Calculations on SmPt2Al3 (P6/mmm) with PBE yield a formation energy from the elements of -0.99 eV atom⁻¹. Calculations on Lu$_7$Pd$_2$Te$_2$ (Imm2) with r²SCAN yield a formation energy from the elements of -0.88 eV atom⁻¹. In the lab, CuCrO2 (R-3m) shows a formation enthalpy of -670.8 kJ/mol, or -1.738 eV/atom (delafossite 3R, powder, 298 K, third-law analysis of literature emf data with measured heat capacity). Calculations on CuCrO2 (R-3m) with PBE yield a formation energy from the elements of -1.42 eV atom⁻¹. Calculations on K2TiF6 (P-3m1) with PBE yield a formation energy from the elements of -3.26 eV atom⁻¹. With r²SCAN, we obtain for La$_4$ZrSnSb$_4$ (I4/m) a formation energy from the elements of -1.21 eV atom⁻¹. Calculations on LiCrVO$_3$ (C2/m) with r2SCAN+U yield a formation energy from the elements of -2.30 eV atom⁻¹. Calculations on KMnVO$_4$ (P-3) with r2SCAN+U yield a formation energy from the elements of -2.33 eV atom⁻¹. As measured, MgTi2O5 (Cmcm) has a formation enthalpy of -2509 kJ/mol (298 K, NIST-JANAF thermochemical tables). With PBE, we obtain for karrooite (MgTi2O5) (Cmcm) a formation energy from the elements of -3.00 eV atom⁻¹.